Computed values

Calculations on PbCuPF (P4/mmm) with PET-MAD-S 1.6 (machine-learned potential) yield an elastic constant C44 of 18.64 GPa, a Poisson's ratio (Hill average) of 0.304, a longitudinal speed of sound in a polycrystal of 3.832 km/s, a transverse speed of sound in a polycrystal of 2.035 km/s and an elastic Debye temperature of 253.2 K. With PBEsol, we obtain for Cr₃Si (Fm-3m) (+1% isotropic strain within the (110) plane) a net magnetic moment of 0.3 μB per atom. With PBE, we obtain for Ru₃HgC (Pm-3m) (cell parameters taken from Fe₃HgC) a density of states within about 0.2 eV of the Fermi level of 1.111 states/eV per atom. Calculations on LuTaO₄ (I-4m2) with PBEsol yield an elastic Debye temperature of 324.7 K. Calculations on ordered Si₂.₅Ge₀.₅N₄ (Pm) (+3% isotropic strain within the (001) plane) with PET-MAD-S 1.6 (machine-learned potential) yield a volume of 11 Å³ per atom. With PBEsol, we obtain for Ta₂NbWC₄ (R3m) a formation energy of -0.5 eV per atom. With PBEsol+SOC, we obtain for SnCdS₂ (P4/mmm) (under uniaxial strain of +3% in the [100] direction, other dimensions fixed) a calculated band gap of 0.0 eV. With PBEsol, we obtain for CuInTe₂ (R3m) (+1.6% isotropic strain within the (0001) plane) a strain normal to the (0001) plane of -1.016 %. In experiments on unstrained CsAu (Pm-3m), the optical gap is 2.6 eV (optical absorption). Calculations on CsAu (Pm-3m) (under uniaxial strain of -2.25% in the [111] direction, other dimensions fixed) with HSE06 yield a calculated band gap of 0.9 eV. Calculations on Hf₂ZrNbSe₈ (P-4m2) with LDA (remark: doubtful) yield a density of states within about 0.4 eV of the Fermi level of 0.369 states/eV per atom. In experiments on unstrained B (β-rhombohedral, R-3m), the hole mass is 1.8 m_e. Calculations on α-B (R-3m) (-0.8% isotropic strain within the (10-10) plane) with r2SCAN yield a hole mass (harmonic mean over directions) of 0.259 m_e. Calculations on ordered Ga₀.₅Al₀.₅N (P3m1) with MACE-MPA-0 (machine-learned potential) yield an elastic constant C44 of 89.99 GPa, a Poisson's ratio (Hill average) of 0.242, a Vickers hardness (empirical estimate) of 15.92 GPa, a longitudinal speed of sound in a polycrystal of 8.183 km/s, a transverse speed of sound in a polycrystal of 4.776 km/s and an elastic Debye temperature of 704.8 K. With PBE, we obtain for La₄Zr₃O₁₂ (R-3) a hole mass (harmonic mean over directions) of 1.183 m_e. With PBE, we obtain for TaSTe (F-43m) a volume of 25 Å³ per atom. Calculations on InGa₄Al₃Sb₈ (R3m) (pressure: 4 GPa) with r2SCAN yield a calculated band gap of 0.5 eV. Calculations on a nanosheet of VOBrI with HSE06 yield a largest spin moment on one atom of 1.163 μB.